Y₄PtAl₃ (Pmm2, No. 25), (010) biaxial strain, ε = -3% | r²SCAN | maximum distance from Al to its first-shell neighbors: 3.023 Å | perpendicular strain ε_⊥ along the (010) normal: 2.563 %
PdNiIn4 (P4/mmm) | GGA-PBEsol | formation energy from the elements: -0.28 eV per atom
C₁₆H₃₀Si₂ (P-1, No. 2), at 1.5 GPa | HSE06+D3(BJ) | lowest optical phonon frequency at Γ (imaginary shown as negative): 63.35 1/cm
HfNiCuAl (P-3m1, No. 164) | vdW-DF2 | N(E) within ~0.2 eV of E_F: 0.486 states/eV per atom
YSc2Hf3N6 (C2/m), +3% biaxial strain in the (010) plane | r²SCAN | maximum distance from N to its first-shell neighbors: 2.436 Å | perpendicular strain ε_⊥ along the (010) normal: -1.407 %
Ni₂CrSe₄ (P-42m, No. 111) | r2SCAN+rVV10 | N(E) within ~0.2 eV of E_F: 1.050 states/eV per atom
WRu₅Si₄ (P4/mmm, No. 123) | SevenNet-0 (machine-learned potential) | lowest optical phonon frequency at Γ (imaginary shown as negative): 43.93 1/cm
A7 phosphorus (R-3m, No. 166), (0001) biaxial strain, ε = -2% | r2SCAN+rVV10 | volume per atom: 15.5 Å3/atom [experimental value: unstrained P (Cmce): volume 19.03 Å³/atom (293 K, diffraction)]
NiAs-type niobium monosulfide, -1.5% strain applied along the [1-100] axis | HSE12 | volume per atom: 15.1 Å3/atom [experimental value: unstrained NbS (P63/mmc): volume 15.42 Å³/atom (diffraction)]
Ta2Nb2CrN5 (P-6m2) | GGA-PBEsol | formation energy from the elements: -1.16 eV per atom
C₃₄H₂₂S₄ (C2/m, No. 12), at 0.5 GPa | SCC-DFTB+LJ (tight binding) (remark: doubtful) | electron band mass: 5.89 m₀
Nb₅Se₄ (I4/m, No. 87) | GGA-PBEsol | bulk elastic modulus: 128 GPa
Sr₂MgGa₂As₄ (C2/m, No. 12), [100]–[010] shear strain: +4.5% | r²SCAN | mean nearest-neighbour distance: 2.632 Å | minimum first-shell coordination distance d_min of Mg: 2.726 Å | maximum distance from Mg to its first-shell neighbors: 3.397 Å
TiTa₄Mo (F-43m, No. 216) | r²SCAN | volume per atom: 18.3 Å3/atom
CdSbO₂Cl (C2/m, No. 12) | r2SCAN+D3(BJ)-ATM | volume per atom: 17.3 Å3/atom
Ni₃Pd₃Sn₂ (P2₁/m, No. 11) | SG4 | N(E) within ~0.4 eV of E_F: 0.696 states/eV per atom
silver chromium thiophosphate (AgCrP₂S₆) (P2/c, No. 13) | LDA (remark: not the ground state) | highest spin magnetic moment among all atomic sites: 2.804 μ_B
A15 V₃Ir | WC | N(E) within ~0.2 eV of E_F: 0.654 states/eV per atom
TaPt₆Pb (Amm2, No. 38), (100) biaxial strain, ε = +1% | EAM (force field) (remark: doubtful: it relaxed to a cell whose proportions differ from the given one's by over 8%) | volume per atom: 17.9 Å3/atom
C₈H₈BrNSe₂ (P2₁, No. 4) | r²SCAN (remark: doubtful) | harmonic mean of the directional hole effective masses: 4.550 m₀
Sc4In4Te7Se (R3m) | r2SCANh | calculated lowest direct bandgap: 0.775 eV
Mg₂LaTaO₆ (R-3, No. 148), +3% strain applied along the [11-20] axis | r2SCAN+rVV10 (remark: doubtful) | harmonic mean of the directional hole effective masses: 2.594 m₀
TlInAl2Po4 (P4/nbm) | BEEF-vdW (remark: doubtful: it includes the strain energy of another functional's geometry) | formation energy from the elements: -0.25 eV per atom
Cs₂SnO₂ (P-1, No. 2) | r²SCAN | electron band mass: 0.80 m₀
CdI2-type nickel dioxide, -1.6% strain applied along the [1-100] axis | r2SCAN+rVV10 | calculated bandgap energy: 1.14 eV
Nb₄Mn₄Ni₄GaSi₃ (P-43m, No. 215) | HSE | calculated bandgap energy: 0.00 eV
P₂S₂Se (R-3m, No. 166) | HSE06+D3(BJ) | volume per atom: 17.7 Å3/atom
KAl6 (Pm-3m) | GGA-PBEsol | volume per atom: 34.6 Å3/atom
GeZr₃O₈ (P-4m2, No. 115) | LAK | electron band mass: 0.41 m₀
NaAg₂AlF₆ (Fm-3m, No. 225) | RPA@r2SCAN | formation energy from the elements: -2.58 eV per atom
Mo₄V (I4/m, No. 87) | GGA-PBEsol | N(E) within ~0.2 eV of E_F: 0.520 states/eV per atom
manganese(II) hexafluorotitanate (MnTiF₆) (Fm-3m, No. 225) | PET-OMat-S (machine-learned potential) | Hill shear modulus: 12.04 GPa | isotropic Young's modulus in the Voigt–Reuss–Hill (VRH) scheme: 34.19 GPa | C11: 142.6 GPa | C12: 35.13 GPa | C44: 1.15 GPa | ν (Hill average): 0.420